NbNi2 intermetallic (space group #227), (001) plane strained biaxially by +1.6% / WC / calculated band gap E_g: 0.00 eV
strontium molybdenum sulfide (SrMoS3) (space group #221), at a pressure of 6 GPa / r2SCAN+SOC / calculated band gap E_g: 0.00 eV
AgLi2PSe4 (space group #121) / SCAN0 / calculated band gap E_g: 3.35 eV
TaNb2Mo3 (space group P4/mmm) / LDA / calculated band gap E_g: 0.00 eV
aluminum gallium nitride (Al3GaN4) (space group #221) / TASK / calculated band gap E_g: 3.32 eV [observed: Al0.75Ga0.25N (alloy, wurtzite, P63mc): band gap 5.25 eV (film, 300 K, deep-UV photoluminescence)]
CdGePAs (space group #1) / HSE06 / calculated band gap E_g: 1.06 eV
rubidium mercury phosphide (Rb4HgP2) (space group #166) / B3LYP / calculated band gap E_g: 1.78 eV
W2TiS2Se4 (space group #156), uniaxially strained by -2.4% along [11-20] / r2SCAN+D3(BJ) / calculated band gap E_g: 0.00 eV
tungsten molybdenum rhenium selenide (W2MoReSe8) (space group #44), (010) plane strained biaxially by +1% / vdW-DF3-opt1 / calculated band gap E_g: 0.00 eV
AlVCl4I2 (space group #12), in the VCrCl4I2 lattice / PBEsol+DMFT / calculated band gap E_g: 0.61 eV
ZrCoZn5 intermetallic (space group #123), (001) plane strained biaxially by -0.8% / SCAN+rVV10 / calculated band gap E_g: 0.00 eV
Kr (space group #225), at a pressure of 4.5 GPa / HSE06+D3 / calculated band gap E_g: 9.06 eV [observed: Kr (solid, Fm-3m) at ambient pressure: band gap 11.61 eV]
CoCu2Al3 intermetallic (space group #164), in the PtCu2Al3 lattice / HSE06 / calculated band gap E_g: 0.00 eV
lead mercury selenide (PbHgSe2) (space group #122) / GW (G0W0 from HSE06) / calculated band gap E_g: 1.83 eV
lutetium scandium indium nitride (Lu2ScInN) (space group #123) / AM05 / calculated band gap E_g: 0.00 eV
Co3Zn (space group R-3m) / PBEsol+DMFT / calculated band gap E_g: 0.00 eV
orthorhombic MoF6, uniaxially strained by +0.75% along [001] / evGW0@r2SCAN / calculated band gap E_g: 8.20 eV
CH2ClI (space group Pna21), at 4 GPa / r2SCAN+D3(BJ) / calculated band gap E_g: 3.18 eV
MgRuCo2C (space group P4/mmm), -3% biaxial strain in the (001) plane / LDA / calculated band gap E_g: 0.00 eV
antiperovskite Sc3PbB / HSE06 / calculated band gap E_g: 0.00 eV
Nb12InAl3 intermetallic (space group #47) / LDA / calculated band gap E_g: 0.00 eV
Co5Al7 intermetallic (space group #38), [100], [010] shear strain component = +3% / HISS / calculated band gap E_g: 0.00 eV
SnGe3 (space group Imm2) / MS0 / calculated band gap E_g: 0.00 eV
SnGe2SiSe8 (space group P-4), +1% biaxial strain in the (100) plane, other dimensions held / HSE12 / calculated band gap E_g: 3.03 eV